MGGAC run on HfZr3STe7 (P3m1) finished: density of states N(E) averaged over approximately E_F ± 0.4 eV = 0.188 states/eV per atom
OFR2 run on Ba2Al3InO8 (P3) finished: E_form = -2.8 eV/atom
r2SCAN+D3(BJ) run on C6H6O4 (P21), at 4 GPa finished: orientationally averaged effective hole mass (harmonic average) = 2.419 m_0
PET-OMat-S (machine-learned potential) run on Mg2Zn2S2TeSe (Pm) finished: bulk modulus = 50 GPa
PBEsol+DMFT run on MgNi2Te3 (P6322), -1.6% biaxial strain in the (0001) plane finished: largest paramagnetic-state d-shell local moment at long times = 0.221 μ_B, largest instantaneous d-shell moment m_inst = 1.006 μ_B, quasi-particle mass in units of the bare band mass = 1.567
PBEsol run on Ca6SiGe5 (C2) finished: E_form = -0.7 eV/atom
r²SCAN run on CuMnO2 (P-1), -1% biaxial strain in the (001) plane finished: magnetic moment per atom = 0.0 μB per atom
PBEsol+DMFT run on LaFe2Sn (P63/mmc), on the lattice of LaFe2Ge finished: largest paramagnetic-state d-shell local moment at long times = 1.023 μ_B, largest instantaneous d-shell moment m_inst = 1.941 μ_B, quasi-particle mass in units of the bare band mass = 2.540
HSE06+D3 run on CdS (R-3m) finished: volume = 25 Å3/atom; vs lab value: CdS (F-43m): volume 24.81 Å³/atom (diffraction)
HSE06 run on In3GaPAs3 (P3m1), -1.5% biaxial strain in the (0001) plane finished: calculated lowest direct bandgap = 0.647 eV
PET-OMat-S (machine-learned potential) run on Fe3In4 (C2/m) finished: volume = 20 Å3/atom
PBEsol run on Co2IrAl4 (R-3m) (remark: without LO-TO splitting) finished: maximum zone-center phonon frequency (no LO-TO splitting) = 391 cm^-1
r²SCAN run on Ba2Ni2Al (Immm), on the lattice of Ca2Ni2Al finished: nearest-neighbor distance averaged over all atoms = 2.645 Å, average distance from the Ba site to its 15 nearest neighbors = 3.272 Å
r²SCAN run on CH7N7O4 (Pc) (remark: doubtful) finished: orientationally averaged effective hole mass (harmonic average) = 4.963 m_0
r2SCAN+rVV10 run on NbMnRuGa (F-43m), -4.5% biaxial strain in the (001) plane, other dimensions held finished: magnetic moment per atom = 0.2 μB per atom
PET-OMat-S (machine-learned potential) run on Zr5BSn3 (P63/mcm), +0.5% uniaxial strain along [1-100] finished: volume = 21 Å3/atom
MS2 run on double perovskite Sr2AlSbO6 (remark: doubtful: it includes the strain energy of another functional's geometry) finished: E_form = -2.6 eV/atom
SevenNet-0 (machine-learned potential) run on Rh3CuAl4 (P4/mmm) finished: isotropic shear modulus μ (Hill approximation) = 33.47 GPa, VRH Young's modulus = 94.15 GPa, c11 = 206.0 GPa, c12 = 157.0 GPa, c13 = 154.1 GPa, c33 = 177.2 GPa
LAK run on ZrSn2PtSe8 (P2/m), at 1 GPa finished: calculated bandgap energy = 0.7 eV
PBEsol run on TiAu4Zn3 (P4/mmm) finished: a = 4.475 Å, unit-cell parameter c = 6.262 Å, mass density = 13.67 g/cm3, nearest-neighbor distance averaged over all atoms = 2.730 Å
HSE06 run on La2Zr2O7 (Fd-3m) finished: calculated bandgap energy = 5.7 eV
PBEsol run on CrAg3Te4 (Ima2) finished: density of states N(E) averaged over approximately E_F ± 0.4 eV = 0.568 states/eV per atom, DOS spin polarization near E_F = 33.01 %, max. atomic spin moment m_s = 2.723 μ_B, relative energy E_rel (reference: P-43m ordering) = 9.052 meV per atom
BEEF-vdW run on Sc2MnNi2 (Immm) (remark: not the ground state) finished: volume = 16 Å3/atom
SCAN0 run on MgGa2Se3Te (P1), P1 order with 42% unlike pairs (remark: doubtful: it includes the strain energy of another functional's geometry) finished: relative energy taking the P1 atomic ordering with 50% unlike-species pairs as zero = 3.782 meV per atom
PBEsol run on NaAuCl4 (P21/c) finished: mass density = 3.954 g/cm3, nearest-neighbor distance averaged over all atoms = 2.384 Å, a = 8.456 Å, b = 6.176 Å, unit-cell parameter c = 11.77 Å, lattice parameter β (conventional cell) = 98.46 °
r²SCAN run on InSbS4 (P-1) finished: density of states N(E) averaged over approximately E_F ± 0.4 eV = 0.258 states/eV per atom
r2SCAN+D3(BJ) run on Hf3TiSe8 (R-3m), on the lattice of Hf3TiS8 finished: nearest-neighbor distance averaged over all atoms = 2.574 Å, average distance from the Se site to its 3 nearest neighbors = 2.596 Å
PBE0 run on Na5HCl4 (I4/mmm) finished: calculated bandgap energy = 5.5 eV
PBEsol run on Mo2IrPt5 (Amm2), +2% biaxial strain in the (001) plane finished: volume = 15 Å3/atom
r²SCAN run on PtAu2AgIn2 (R3m), at 1.5 GPa finished: relative volume change = -1.492 %
r2SCAN+D3(BJ) run on W4Se5O3 (Cm) finished: volume = 17 Å3/atom
HSE06 run on alpha-Hg (R-3m) finished: density of states N(E) averaged over approximately E_F ± 0.2 eV = 0.283 states/eV per atom, c11 = 30.08 GPa, c12 = 19.86 GPa, c13 = 21.00 GPa, c33 = 16.80 GPa, c44 = 9.67 GPa; vs lab value: C11 36 GPa (trigonal, single crystal, solid mercury), C12 28.9 GPa (rhombohedral, single crystal, 83 K, adiabatic), C13 30.3 GPa (rhombohedral, single crystal, 83 K, adiabatic), C33 50.5 GPa (rhombohedral, single crystal, 83 K, adiabatic), C44 12.9 GPa (rhombohedral, single crystal, 83 K)